Computed values

Compound & Symmetry & System & Theory & Remark & Result & experiment \\
\hline
In$_{2}$ScGaN$_{4}$ & P3m1, #156 & 1/1 SL & MACE-MPA-0+D3(BJ) (machine-learned potential) & - & volume 14 Å³ per atom & - \\
CuAgIn2S4 & P-4m2 & 1 + 1 superlattice & MACE-MPA-0+D3(BJ) (machine-learned potential) & - & Hill-averaged shear modulus G$_{H}$ 17.48 GPa; VRH Young's modulus 48.07 GPa; C$_{11}$ 100.6 GPa; C$_{12}$ 34.93 GPa; C$_{13}$ 56.59 GPa; C$_{33}$ 79.30 GPa & - \\
InGaTe2 & - & sheet, two layers, turned 180°, Te over In & SCAN & doubtful & electron affinity 4.4 eV & - \\
CsSnICl2 & P4/mmm & - & DFT (PBE) & - & bulk modulus B$_{0}$ 20 GPa & - \\
MgZnCd$_{2}$O$_{4}$ & Pmma, #51 & 2/2 SL & DFT (PBEsol) & - & D(E) averaged from about 0.4 eV below to about 0.4 eV above E$_{F}$ 0.023 states/eV per atom & - \\
CuRuRhNiAl$_{4}$ & Pmm2, #25 & 1/1 SL & SCAN & doubtful: it includes the strain energy of another functional's geometry & formation energy -0.8 eV atom⁻¹ & - \\
Ti2Ta2CN & Cmm2 & 2 + 2 superlattice & PET-OMat-S (machine-learned potential) & - & formation energy -0.9 eV atom⁻¹ & - \\
zinc-blende gallium(III) antimonide & F$\bar{4}$3m, #216 & - & DFT (PBEsol) & - & Hill-averaged shear modulus G$_{H}$ 30.53 GPa; VRH Young's modulus 76.24 GPa; C$_{11}$ 79.60 GPa; C$_{12}$ 36.02 GPa; C$_{44}$ 38.27 GPa; ν$_{VRH}$ 0.249 & shear modulus = 34.2 GPa (isotropic average of measured elastic constants), Young's modulus = 76 GPa (sphalerite), C11 = 88.4 GPa (at 298 K, from ultrasonic wave velocities), C12 = 40.23 GPa (single crystal, 300 K), C44 = 43.22 GPa (single crystal, 300 K), Poisson's ratio = 0.248 (isotropic average of measured elastic constants) \\
HfZr & P-6m2 & 3 + 3 superlattice & DFT (PBE) & - & c-axis resistivity scaling figure of merit (ρ$_{0λ}$) 17.98 10⁻¹⁶ Ω m² & - \\
tungsten(IV) sulfide & - & 2D form, 2L, θ = 180°, S atop S & HSE06 hybrid DFT & - & electron affinity 3.6 eV & - \\
Ni$_{4}$Si$_{3}$Ge & Pm, #6 & - & DFT (PBE) & - & a 5.256 Å; lattice parameter b 3.369 Å; unit-cell edge length c 5.695 Å; calculated density 6.450 g/cm³; average nearest-neighbor distance ⟨d$_{NN}$⟩ 2.304 Å; β (conventional cell) 90.06 degrees & - \\
B2 muriate of potash & Pm$\bar{3}$m, #221 & - & PET-OMAD-S (machine-learned potential) & - & volume 26 Å³ per atom & KCl (Fm-3m): volume = 30.94 Å³/atom (diffraction) \\
Sr$_{4}$As$_{2}$O & I4/mmm, #139 & - & DFT (PBEsol) & - & formation energy -1.6 eV atom⁻¹ & - \\
AgAu & P4/mmm, #123 & 3/3 SL & DFT (PBEsol) & - & D(E) averaged from about 0.4 eV below to about 0.4 eV above E$_{F}$ 0.258 states/eV per atom; directionally averaged bare plasma frequency 8.687 eV; ħω_p,ab 8.829 eV; c-axis Drude plasma frequency 8.396 eV; orientation-averaged ρλ product 8.691 10⁻¹⁶ Ω m²; (ρλ)_ab 8.348 10⁻¹⁶ Ω m² & Au0.5Ag0.5 (alloy, Fm-3m): plasma energy = 9.02 eV (film, Drude term of a Drude plus two-critical-point model) \\
Cd$_{2}$Zn$_{2}$TeSe$_{2}$S & R3m, #160 & 1/1 SL & SevenNet-l3i5+D3(BJ) (machine-learned potential) & - & volume 26 Å³ per atom & - \\
BaCaNCl & R3m, #160 & - & DFT (PBE) & - & electron band mass 0.71 m_e & - \\
RuIr & P4/mmm & 1 + 1 superlattice & LDA (VWN) & - & D(E) averaged from about 0.4 eV below to about 0.4 eV above E$_{F}$ 0.961 states/eV per atom; directionally averaged bare plasma frequency 9.742 eV; ħω_p,ab 9.811 eV; c-axis Drude plasma frequency 9.603 eV; orientation-averaged ρλ product 3.990 10⁻¹⁶ Ω m²; (ρλ)_ab 3.911 10⁻¹⁶ Ω m² & - \\
rhombohedral nickel sulphide & - & - & WC & - & D(E) averaged from about 0.4 eV below to about 0.4 eV above E$_{F}$ 0.537 states/eV per atom & - \\
In$_{6}$AsPSb$_{4}$ & P3m1, #156 & 2/2 SL & PET-OMAD-S (machine-learned potential) & - & volume 32 Å³ per atom & - \\
SnTiSe$_{4}$ & I$\bar{4}$, #82 & - & SevenNet-0+D3(BJ) (machine-learned potential) & doubtful: it relaxed to a cell whose proportions differ from the given one's by over 8% & C$_{44}$ 11.91 GPa; highest phonon frequency at q = 0 for the cell used in the calculation 341.0 cm⁻¹ & - \\
Si$_{3}$GeSn$_{2}$ & I$\bar{4}$m2, #119 & - & DFT (PBE) & - & calculated electronic band gap 0.3 eV & - \\
Ti$_{2}$TaVMo$_{2}$ & Pmma, #51 & 2/2 SL & DFT (PBE) & doubtful: it includes the strain energy of another functional's geometry & formation energy 0.1 eV atom⁻¹ & - \\
CdNiO$_{2}$ & P3m1, #156 & - & DFT-LDA & - & volume 13 Å³ per atom & - \\
Mn2CuCoSnGe & P-6m2 & 1 + 1 superlattice & SCAN & - & D(E) averaged from about 0.4 eV below to about 0.4 eV above E$_{F}$ 0.490 states/eV per atom; spin polarization near the Fermi level -28.83 %; max. atomic spin moment m$_{s}$ 3.623 μB & - \\
Sc$_{2}$GaAlO$_{6}$ & R3, #146 & - & vdW-DF-cx & doubtful & reciprocal of the direction-averaged inverse hole effective mass 1.297 m_e & - \\
Hf$_{2}$NbNiSi$_{4}$ & Pm, #6 & - & DFT (PBEsol) & doubtful: it includes the strain energy of another functional's geometry & formation energy -0.6 eV atom⁻¹ & - \\
cubic CsPbF3 & Pm-3m & - & DFT (PBE) & - & a 4.900 Å; calculated density 5.603 g/cm³; average nearest-neighbor distance ⟨d$_{NN}$⟩ 2.653 Å; Pb–neighbour distance averaged over the 6 closest atoms 2.450 Å & a = 4.775 Å (diffraction), density = 6 g/cm³ \\
MgZnPI & Pm, #6 & 3/3 SL & WC & doubtful: it includes the strain energy of another functional's geometry & formation energy -0.5 eV atom⁻¹ & - \\
InSe & - & sheet, two layers, turned 180°, Se over a hollow & r²SCAN+rVV10 & - & IP 5.9 eV & - \\
In$_{2}$SeS & - & 2D form, bilayer, one layer rotated by 180°, Se at the hollow site & HSE06@PBE & doubtful & electron affinity 4.7 eV & - \\
carbon & - & 2D form, bilayer, parallel stacking, C over C & rev-vdW-DF2 & doubtful & work function φ 4.4 eV & - \\
niobium(IV) sulfide & - & 2D form, 2L, θ = 180°, S atop S & DFT-LDA & - & work function φ 6.3 eV & - \\